How well do first-principles methods describe C6H9N15O4 (P-1)?

Volume: calculated: r²SCAN+rVV10 9.18 Å³/atom | measured: 9.53 Å³/atom (102 K, diffraction)